Na2CuPS4 in I-42m by HSEsol → lowest optical phonon at the zone centre (negative if imaginary) 71.15 cm⁻¹
2H-WS2 in P63/mmc, +3.38% shear strain between [11-20] and [0001] by MACE-MPA-0+D3(BJ) (machine-learned potential) → lowest optical phonon at the zone centre (negative if imaginary) 21.49 cm⁻¹
tetragonal Cu₂CaSi₂N in I4/mmm, no. 139 by MACE-MPA-0 (machine-learned potential) → bulk modulus 104 GPa
tetragonal MgAuCa₂ in P4/mmm, no. 123 by PBEsol → elastic Debye temperature 217.0 K
antiperovskite Sc3AlC in Pm-3m by PET-OMAD-S (machine-learned potential) → bulk modulus 97 GPa
tetragonal SnInZn₄Zr₆ in I4/mmm, no. 139 by SOGGA → volume 18.8 Å³ per atom
cubic Cu₄NbCd in F4̄3m, no. 216 by HSE06 → density of states within about 0.2 eV of the Fermi level 0.595 states/eV per atom
orthorhombic Sn₃Rh₃Zr₃Li₂Na in Imm2, no. 44, P = 6 GPa by HSE06 → computed band gap 1.84 eV
InRhPdZn in F-43m by SCAN+rVV10 → formation energy -0.49 eV per atom
tetragonal SnZn₅Si in P4/mmm, no. 123, in the Pd₅SnSi lattice by WC → density of states within about 0.2 eV of the Fermi level 0.324 states/eV per atom
Ba2CoAuN in P4/mmm, at 4.5 GPa by r2SCAN+rVV10 → density of states within about 0.2 eV of the Fermi level 0.409 states/eV per atom
hexagonal KS in P6₃/mmc, no. 194 by r2SCAN → formation energy -1.12 eV per atom [lab value: K2S2 (P-62m): formation enthalpy -432 kJ/mol, or -1.12 eV/atom (powder, 298.15 K, National Bureau of Standards selected value from evaluated thermochemical measurements)]
Mg2V3O8 in P63mc by r2SCAN (remark: doubtful: the cells may differ in a second way, such as a distortion that only some of them made, so their differences needn't come from the stated change) → density 4.069 g/cm³, mean distance to the nearest neighbour 1.915 Å, lattice constant a 5.727 Å, lattice constant c 9.467 Å, mean distance from the V site to its 6 nearest neighbours 1.938 Å
tetragonal Al₂AuAgS₄ in I4̄, no. 82 by PET-MAD-S 1.6 (machine-learned potential) → highest zone-centre vibration of the computed cell 432.1 cm⁻¹
YbCd2Sb2 in P-3m1 by rVV10 (remark: 4f levels left out) → computed band gap 0.00 eV
tetragonal AgTi₂H₂ in I4/mmm, no. 139, in the Ti₂FeH₂ lattice by HSE06 (remark: without LO-TO splitting) → highest zone-center phonon frequency 1531 cm⁻¹